Calculated properties

| formula | symmetry | system | measured | method | cell volume per atom [A^3/atom] |
|---|---|---|---|---|---|
| B₂CaS₆Y | R3̄ | under 0.5 GPa | - | r2SCAN | 22.6 |
| Fe₂La₉Sn₃ | P3̄m1 | - | - | PBEsol | 28.7 |
| CoIn₂Sc₃ | P4/mmm | under 5 GPa | - | PBEsol | 18.3 |
| Cd₂S₂TeZn | P3m1 | - | - | Stillinger-Weber (force field) | 25.7 |
| Ti4PtNiAl6 | Imm2 | +1% biaxial strain in the (001) plane | - | PBEsol | 15.0 |
| CsI₅Zn₂ | C2 | - | - | PBEsol | 40.1 |
| Pt3MoTeSe7 | P3m1 | at 1 GPa | - | rev-vdW-DF2 | 21.1 |
| ordered Ta₄CoAl₀.₅Ga₀.₅ | P422 | -3% biaxial strain parallel to (001) | - | HSE06 | 15.6 |
| AlC₂STi₄ | P6̄m2 | - | - | OFR2 | 13.1 |
| AsBrCa₃Cl₂ | P4/mmm | - | - | revTPSS | 28.2 |
| BiBr₂I | C2/m | - | - | vdW-DF | 42.8 |
| Pt₂Si₂TiW | P2₁/m | - | - | PBEsol | 14.4 |
| BaCu₂Se₄Si | I222 | -0.8% uniaxial deformation along [100] | - | r2SCAN | 25.5 |
| MoPt₈Ta | Cmmm | - | - | PBEsol | 15.2 |
| Co₃Si | Pm3̄m | ferromagnetic (111) planes stacked antiferromagnetically | - | r2SCAN | 10.7 |
| Sb₂Te₃ | R3̄c | - | Sb2Te3 (R-3m): volume = 31.97 Å³/atom (302 K, diffraction) | r2SCAN | 36.3 |
| Fe2In3 | P-3m1 | +1% biaxial strain in the (0001) plane | - | PET-OMat-S (machine-learned potential) | 19.8 |
| Ga5N3P2 | R3m | -1.5% biaxial strain in the (0001) plane | - | r2SCAN | 14.3 |
| Ir₃Rh₂ | I4/mmm | - | - | PET-OMat-S (machine-learned potential) | 14.3 |
| ilmenite-type CuO₃V | R3̄ | - | - | HSE06 | 10.2 |
| BaAs3 | C2/m | - | - | PET-OMAD-S (machine-learned potential) | 26.9 |
| Se₂W | P6̄m2 | -1.5% biaxial strain parallel to (0001) | unstrained Se2W (P63/mmc): volume = 20.26 Å³/atom (diffraction) | rev-vdW-DF2 | 20.7 |
| alpha-Mg₂O₇P₂ | P2₁/c | - | volume = 10.82 Å³/atom (296 K, diffraction) | MACE-MPA-0 (machine-learned potential) | 11.2 |
| InNZr₃ | Pm3̄m | -2% uniaxial deformation along [001] | - | BEEF-vdW | 18.6 |
| ordered Si₀.₅Ge₀.₄Sn₀.₁ | Imm2 | - | - | PBEsol | 22.3 |
| Mg₃O₆W | R3 | - | - | MACE-MPA-0 (machine-learned potential) | 11.1 |
| Ge₂IrNi | P2₁/c | - | - | PET-OMat-S (machine-learned potential) | 14.8 |
| Mg7Zn | P-6m2 | +0.5% uniaxial strain along [1-100] | - | PBEsol | 21.1 |
| Br₆GaK | P1 | - | - | PBEsol | 36.5 |
| CoCuO₄ | I4₁md | under 4 GPa | - | HSE06 | 8.7 |
| CdPb₂SnTe₄ | Cccm | -1.6% uniaxial deformation along [100] | - | PET-OMat-S (machine-learned potential) | 32.9 |
| BeHg2Se2Te | P3m1 | - | - | MACE-MPA-0 (machine-learned potential) | 27.8 |